First-principles data

When BaGa₂Si₂O₈ (space group No. 15) is calculated with BLYP, the static relative permittivity is 8.5. In the lab, BaGa2Si2O8 (phase not stated) shows a static permittivity of 7.6 (ceramic, microwave frequency).
We ran revPBE+D3 on fergusonite SmNbO₄ and found that its static relative permittivity is 21.8. In experiments on it, the static permittivity is 17.3 (polycrystal, 95.6% dense, Hakki-Coleman microwave resonator).
We ran r²SCAN+U, with HSE06's ε∞ on ilmenite NiTiO3 (space group R-3) and found that its static relative permittivity is 18.1. Experimentally, it has a static permittivity of 17.8 (ceramic, microwave frequency (GHz)).
When Bi4Ge3O12 (space group I-43d) is calculated with DFT (PBEsol), the static relative permittivity is 16.6. When it is measured, the static permittivity is 16.4 (eulytite, single crystal, 298 K).
When rock-salt RbBr (space group Fm-3m) is calculated with revPBE, the static relative permittivity is 6.7. In experiments on it, the static permittivity is 4.9 (NaCl structure, 298 K).
When rock-salt MgS is calculated with HSE06 hybrid DFT, the static relative permittivity is 15.1. Experimentally, it has a static permittivity of 11 (rock salt).
We ran r²SCAN+D4, with HSE06's ε∞ on GdAlO₃ perovskite (space group No. 62) and found that its static relative permittivity is 18.8. In experiments on it, the static permittivity is 18 (perovskite, ceramic, at microwave frequency).
When BaSm2ZnO5 (space group Pnma) is calculated with r²SCANh, the static relative permittivity is 20.9. Measurements on it find a static permittivity of 18.5 (ceramic, microwave frequency (GHz)).
We ran r²SCANh on B3 BeTe and found that its static relative permittivity is 8.0.
When powellite (CaMoO₄) is calculated with HSEsol, the static relative permittivity is 10.9. When CaMoO4 (I41/a) is measured, the static permittivity is 10.79.
When zinc-blende ZnSe (space group F-43m) is calculated with HSE06 hybrid DFT, the static relative permittivity is 9.2. When it is measured, the static permittivity is 9.2 (300 K).
When lawrencite (FeCl₂) is calculated with r²SCAN+D4, with HSE06's ε∞, the static relative permittivity is 6.2.
We ran DFT-LDA on ScF₃ (space group No. 221) and found that its static relative permittivity is 8.0.
We ran HSEsol on cubic Mg₂Sn and found that its static relative permittivity is 22.8. As measured, it has a static permittivity of 23.75.
When alpha-Li₃BO₃ is calculated with PBE+D3, the static relative permittivity is 6.8. Experiment gives Li3BO3 (P21/c) a static permittivity of 5 (ceramic, approximate value, microwave frequency).
When monazite NdPO₄ is calculated with PBE0, the static relative permittivity is 10.9. In the lab, it shows a static permittivity of 10.3 (ceramic, microwave frequency).
We ran r²SCAN+rVV10 on celestine (SrSO₄) and found that its static relative permittivity is 15.1. When SrSO4 (Pnma) is measured, the static permittivity is 7.7 (celestine, single crystal, principal axis 1).
We ran PBE0 on ferroelectric LiNbO₃ (space group No. 161) and found that its static relative permittivity is 34.3. Experimentally, it has a static permittivity of 28 (single crystal, along polar axis).
When BiTeI (space group No. 156) is calculated with PBE0, the static relative permittivity is 25.2.
We ran BLYP on geikielite (MgTiO3) (space group R-3) and found that its static relative permittivity is 21.0. Experimentally, it has a static permittivity of 17 (ceramic, at 5 GHz).
We ran RPBE on gamma'-Bi₂MoO₆ (remark: it relaxed far from the starting structure) and found that its static relative permittivity is 23.4.
When sphalerite (ZnS) is calculated with RPBE, the static relative permittivity is 9.7. When ZnS (F-43m) is measured, the static permittivity is 8 (cubic, 298 K).
When NiTa2O6 (space group P42/mnm) is calculated with r²SCAN, with HSE06's ε∞, the static relative permittivity is 29.5. In experiments on it, the static permittivity is 25 (ceramic, at microwave frequencies).
We ran HSE06 hybrid DFT on BeAlSiO₄(OH) (space group No. 14) and found that its static relative permittivity is 6.5. Experimentally, it has a static permittivity of 6.64 (a mean over directions, by parallel-plate capacitance, on a single crystal).
We ran revPBE+D3 on cubic CeO₂ and found that its static relative permittivity is 30.0. In the lab, it shows a static permittivity of 23 (microwave dielectric resonator).
When double perovskite Sr₂InNbO₆ (space group No. 14) is calculated with DFT (PBE), the static relative permittivity is 29.4. Experiment gives Sr2InNbO6 (phase not stated) a static permittivity of 26 (ceramic, microwave frequency).
When cubic perovskite KCoF₃ is calculated with revPBE+D3, the static relative permittivity is 8.6. In experiments on it, the static permittivity is 7.01 (infrared reflectivity fit).
We ran r²SCAN+D4 on SrGa₂O₄ (space group No. 14) and found that its static relative permittivity is 9.7. In experiments on it, the static permittivity is 9.2 (ceramic, microwave frequency, sintered at 1275 C).
When magnesite (MgCO₃) (space group No. 167) is calculated with r2SCAN meta-GGA, the static relative permittivity is 6.5. In the lab, it shows a static permittivity of 8.1 (298 K).
When rock-salt SrO (space group No. 225) is calculated with HSE06 hybrid DFT, the static relative permittivity is 17.7. In experiments on it, the static permittivity is 13.
We ran BLYP on NaClO₃ (space group No. 198) and found that its static relative permittivity is 5.9. As measured, NaClO3 (P213) has a static permittivity of 5.28.
When spinel CdCr₂O₄ (space group No. 227) is calculated with BLYP, the static relative permittivity is 12.5.